Calculated properties

1. scheelite hafnium germanate: GW (G₀W₀@r²SCAN) calculated smallest valence-to-conduction band gap at the same k-point 6.728 eV
2. ordered PbHgS0.5Te1.5 in No. 156, in the Cd2Hg2STe3 lattice: BLYP (remark: doubtful: the gap is so narrow that the bands may be crossed or inverted) calculated smallest valence-to-conduction band gap at the same k-point 0.297 eV
3. Mg4HgPbSe4Te2 in No. 8: DFT-r2SCAN calculated smallest valence-to-conduction band gap at the same k-point 1.678 eV
4. CuZnHgBTe4 in I-4: AM05 calculated smallest valence-to-conduction band gap at the same k-point 0.525 eV
5. ordered Ga0.2Al0.8P0.4As0.6 in No. 160: revPBE0 calculated smallest valence-to-conduction band gap at the same k-point 3.245 eV
6. K3SeO4F in I4/mcm: DFT-r2SCAN calculated smallest valence-to-conduction band gap at the same k-point 4.949 eV
7. SnZnSe2 in P3m1, at 2 GPa: evGW@r²SCAN calculated smallest valence-to-conduction band gap at the same k-point 1.050 eV
8. C16H2Br2F10N4 in No. 2: r²SCAN+D3(BJ) calculated smallest valence-to-conduction band gap at the same k-point 2.178 eV
9. Na2BePbP2 in No. 156, biaxially strained by -3% in the (0001) plane, cell otherwise fixed: B1WC calculated smallest valence-to-conduction band gap at the same k-point 1.165 eV, strain energy per atom 19.57 meV/atom, mean in-plane stress (negative in compression) -4.981 GPa
10. Ba2ZrSnS6 in No. 31: DFT-HSE06 calculated smallest valence-to-conduction band gap at the same k-point 2.174 eV
11. monoclinic yttrium(III) oxide, (010)-plane biaxial strain: +1.5%: vdW-DF calculated smallest valence-to-conduction band gap at the same k-point 4.310 eV; vs experiment: unstrained Y2O3 (cubic, Ia-3): band gap = 5.6 eV
12. ordered Hf0.6Ti0.4SSe in No. 8: HSE06+D3(BJ) calculated smallest valence-to-conduction band gap at the same k-point 0.707 eV
13. BS in Fmm2, on the lattice of BSe: CAM-B3LYP calculated smallest valence-to-conduction band gap at the same k-point 6.828 eV
14. ordered La3MnIn0.5Ga0.5S7 in No. 143, spin-restricted: DFT-r2SCAN calculated smallest valence-to-conduction band gap at the same k-point 0.532 eV
15. PbCdSTe in No. 160, P = 0.5 GPa: M06-2X calculated smallest valence-to-conduction band gap at the same k-point 3.495 eV
16. tetrachloromethane in No. 15, P = 8 GPa: r²SCAN+D3(BJ)-ATM calculated smallest valence-to-conduction band gap at the same k-point 4.386 eV
17. C22H14N2 in No. 14, P = 2 GPa: HSE06+D3 calculated smallest valence-to-conduction band gap at the same k-point 2.777 eV, hole conductivity effective mass (directional harmonic mean) 1.870 m0
18. ScLaAl2O6 in No. 164: DFT-HSE06 calculated smallest valence-to-conduction band gap at the same k-point 5.456 eV
19. ZnAlInS2Te2 in No. 5: HSE06@PBE calculated smallest valence-to-conduction band gap at the same k-point 1.720 eV
20. Ba4TaNbO9 in No. 158: DD-r²SCANH calculated smallest valence-to-conduction band gap at the same k-point 6.087 eV
21. aluminium telluride in No. 109: revPBE0 calculated smallest valence-to-conduction band gap at the same k-point 3.391 eV; vs experiment: Al2Te3 (hexagonal, P63mc): band gap = 2.3 eV
22. Cs2ScAgF6 in No. 225: DD-r²SCANH calculated smallest valence-to-conduction band gap at the same k-point 8.337 eV
23. C5H6N2O4 in No. 2, P = 6 GPa: r²SCAN+D3(BJ)-ATM calculated smallest valence-to-conduction band gap at the same k-point 3.443 eV
24. orthorhombic inverse perovskite Ca3SiO in No. 62, (010)-plane biaxial strain: +0.5%: DFT-HSE06 calculated smallest valence-to-conduction band gap at the same k-point 0.631 eV, strain energy per atom 0.078 meV/atom, mean in-plane stress (negative in compression) 0.739 GPa; vs experiment: unstrained Ca3SiO (Pnma): band gap = 0.87 eV (powder, diffuse reflectance)
25. C6Al2Cl10N2S4 in No. 2: HSE06+D3(BJ) calculated smallest valence-to-conduction band gap at the same k-point 1.473 eV
26. SiH4 in I-43m, -2.4% biaxial strain in the (111) plane: optPBE-vdW calculated smallest valence-to-conduction band gap at the same k-point 6.963 eV
27. ordered Sr0.5Ca0.5LaAgSe3 in No. 6: DFT-HSE06 calculated smallest valence-to-conduction band gap at the same k-point 2.032 eV
28. C20H14N4 in No. 2, P = 6 GPa: GW (G₀W₀@r²SCAN) calculated smallest valence-to-conduction band gap at the same k-point 3.320 eV
29. rhombohedral potassium niobium oxide, (10-10)-plane biaxial strain: +1%: B3PW91 calculated smallest valence-to-conduction band gap at the same k-point 4.566 eV
30. ordered Rb1.5K0.5CuSb in No. 6, -3.6% axial strain in the [100] direction: DFT-HSE06 calculated smallest valence-to-conduction band gap at the same k-point 1.766 eV
31. scandium sesquitelluride in No. 70, strained +2.4% in shear between [100] and [001]: DFT-r2SCAN calculated smallest valence-to-conduction band gap at the same k-point 0.358 eV
32. MgZnBiSbN4 in No. 7, (001)-plane biaxial strain: +2%: WC calculated smallest valence-to-conduction band gap at the same k-point 1.490 eV